Calculated properties

crystal & symmetry & case & method & remark & result & expt. \\
\hline
tetragonal AlCo$_4$Ti$_5$ (110) & P4/mmm, #123 & film 6.1 angstroms in thickness & r²SCAN & doubtful & specific surface energy 2.18 J m-2 & - \\
monoclinic AgTeI (010) & C2/m, #12 & film 4.2 angstroms in thickness & LDA & - & ionization potential 5.33 eV & - \\
tetragonal PdPt$_4$FeP & P4/mmm, #123 & neutral oxygen in an interstitial position (O$_{i}$), 28-atom supercell & r²SCAN & not the ground state & maximum host-atom displacement 0.488 angstrom & - \\
tetragonal AuPd$_{14}$Zr & P4/mmm, #123 & - & r²SCAN & - & length of lattice vector a 5.593 angstrom; length of lattice vector c 7.855 angstrom & - \\
Mg3La3Cu3As2P4 & Cm & - & r²SCAN & - & average distance from P to its 4 nearest neighbors 2.525 angstrom; average distance from As to its 4 nearest neighbors 2.610 angstrom & - \\
tau4-Al$_3$FeSi$_2$ & Pbcn, #60 & antimony-on-silicon substitution (SbSi), on 1 of 8 sublattice sites & PBEsol & - & DOS near E$_F$ (about ±0.4 eV) 0.252 states/eV per atom & - \\
orthorhombic Pb$_2$InI$_5$ & Fmmm, #69 & zinc-on-indium substitution (ZnIn), on 1 of 4 sublattice sites & HSE06 & - & theoretical widest gap in the density of states around E$_F$ 1.004 eV; theoretical E$_{LUMO}$ − E$_{HOMO}$ 1.004 eV; net spin magnetisation per cell 1 μ_B; maximum local spin moment 0.605 μ_B & - \\
tetragonal WNb$_2$Si$_2$ (100) & P4/mbm, #127 & film 13.1 angstroms in thickness & r2SCAN+SOC & - & E$_{vac}$ − E$_F$ 4.43 eV & - \\
tetragonal ZnMg$_3$Se$_4$ & I$\bar{4}$2m, #121 & - & PBEsol & - & second-order elastic constant C$_{44}$ 24.86 GPa; max. Γ phonon freq. (computed cell) 304.2 cm-1; isotropic Poisson ratio (VRH) 0.350; polycrystalline longitudinal sound velocity 4.468 km s⁻¹; v$_t$ (polycrystal) 2.147 km s⁻¹; θ$_D$^el 245.2 K & - \\
monoclinic CrW$_5$ (110) & C2/m, #12 & film 8.9 angstroms in thickness & r²SCAN & - & avg. NN distance r$_{NN}$ 2.558 angstrom; vertical distance between the film's topmost and bottommost nuclei 7.558 angstrom; shortest nearest-neighbor distance 2.439 angstrom & - \\
Sr2PbO4-type dicadmium stannate & - & gold-on-tin substitution (AuSn), on 1 of 4 sublattice sites & SCAN+rVV10 & - & net spin magnetisation per cell 0.939 μ_B; maximum local spin moment 0.369 μ_B & - \\
trigonal InSiTe$_3$ & P$\bar{3}$1m, #162 & - & r2SCAN0 & - & theoretical widest gap in the density of states around E$_F$ 1.925 eV; theoretical E$_{LUMO}$ − E$_{HOMO}$ 1.925 eV & - \\
tetragonal Nb$_2$Hf$_2$CN$_3$ & P4/mmm, #123 & molybdenum-on-hafnium substitution (MoHf) (next to 6 N), on 1 of 8 sublattice sites & PET-OMat-S (machine-learned potential) & - & ΔE$_{sub}$ 3.09 eV & - \\
TeS2 & C2 & sheet, 4 layers & TASK & - & ionization potential 5.65 eV & - \\
WMoSe4 & P-6m2 & - & LDA & - & theoretical widest gap in the density of states around E$_F$ 0.879 eV; theoretical E$_{LUMO}$ − E$_{HOMO}$ 0.879 eV & Mo0.5W0.5Se2 (monolayer, P63/mmc): optical gap = 1.63 eV (monolayer, 12 K, photoluminescence) \\
tetragonal SnAu$_2$Gd$_2$ & P4/mbm, #127 & - & PBEsol & - & DOS near E$_F$ (about ±0.4 eV) 0.959 states/eV per atom; near-E$_F$ spin polarization -49.05 %; maximum local spin moment 6.964 μ_B & - \\
trigonal Ga$_6$SbAs$_5$ (10$\bar{1}$0) & P31m, #157 & film 18.2 angstroms in thickness & HSE06@PBE & - & theoretical minimum vertical band gap 1.316 eV & - \\
orthorhombic Zn$_3$Ir$_2$Ca$_3$ & Cmcm, #63 & - & HSE06 & doubtful: it includes the strain energy of another functional's geometry & ΔE$_f$ -0.37 eV atom⁻¹ & - \\
rhombohedral Cr$_7$Nb$_6$ (10$\bar{1}$1) & R$\bar{3}$m, #166 & film 8.3 angstroms in thickness & HISS & - & DOS near E$_F$ (about ±0.2 eV) 0.686 states/eV per atom & - \\
cubic WCaF$_6$ & Fm$\bar{3}$m, #225 & - & PET-MAD-S 1.6 (machine-learned potential) & - & G$_{Hill}$ 22.87 GPa; VRH-averaged elastic modulus E 61.24 GPa; second-order elastic constant C$_{11}$ 169.5 GPa; second-order elastic constant C$_{12}$ 10.07 GPa; second-order elastic constant C$_{44}$ 6.35 GPa; isotropic Poisson ratio (VRH) 0.339 & - \\
tetragonal SnNi$_2$Ti$_2$ (100) & P4$_2$/mnm, #136 & film 10.1 angstroms in thickness & HISS & - & E$_{vac}$ − E$_F$ 3.70 eV & - \\
tetragonal Ni$_2$Co & I4$_1$/amd, #141 & - & MEAM (force field) & - & K$_0$ 197 GPa & - \\
monoclinic zinc monoselenide (ZnSe) & C2, #5 & - & rev-vdW-DF2 & - & atomic volume 20.9 A^3/atom & ZnSe (F-43m): volume = 22.55 Å³/atom (diffraction) \\
Bi2Te3-type indium sesquitelluride & R$\bar{3}$m, #166 & mercury-on-indium substitution (HgIn), on 1 of 14 sublattice sites & rVV10 & - & ΔE$_{sub}$ 0.80 eV & - \\